DFT results

According to PBE+D3(BJ), AlBN2 (#160) has a calculated lowest direct bandgap of 3.967 eV. At the optB88-vdW level, Mg3PAs (#67) (uniaxially strained by -1.2% along [001]) (remark: doubtful: the cell isn't fully relaxed) shows a calculated lowest direct bandgap of 0.579 eV. At the LDA level, Na4SSe (#38) (in the Ag4SSe lattice) shows a calculated lowest direct bandgap of 1.533 eV. According to HSE06@PBE, AlInO3 (#160) ((10-10) biaxial strain, ε_∥ = -2.25%, ε_⊥ = 0) has a calculated lowest direct bandgap of 4.229 eV. At the GW (G0W0 from PBE) level, cubic ZrO2 (Fm-3m) shows a calculated lowest direct bandgap of 5.032 eV. In experiments on ZrO2 (monoclinic, P21/c), the smallest direct gap is 5.3 eV (electron energy loss spectroscopy). At the PBE level, alpha-AgSbS2 (#15) (uniaxially strained by -1.5% along [001]) shows a calculated lowest direct bandgap of 1.507 eV. As measured, unstrained AgSbS2 (miargyrite, C2/c) has a band gap of 1.7 eV. At the PBE0 level, Janus SnSSe (#156) (+0.5% equibiaxial strain in (0001)) shows a calculated lowest direct bandgap of 2.467 eV. At the PW91 level, SnSiO4 (#65) (-0.75% equibiaxial strain in (010)) shows a calculated lowest direct bandgap of 1.498 eV. At the HSE06@PBE level, SnZrHfS6 (#156) (+1% equibiaxial strain in (0001)) shows a calculated lowest direct bandgap of 2.616 eV. At the PBE level, cubic BiRb3 (uniaxially strained by +0.75% along [111]) (remark: doubtful: the gap is so narrow that the bands may be crossed or inverted) shows a calculated lowest direct bandgap of 0.190 eV. At the HSE06@PBE level, AlIn5P4As2 (#8) (in the Ga5AlP4As2 lattice) shows a calculated lowest direct bandgap of 2.211 eV. According to mBJ, Zn2CdMgS4 (#156) (+2% equibiaxial strain in (0001)) has a calculated lowest direct bandgap of 3.212 eV.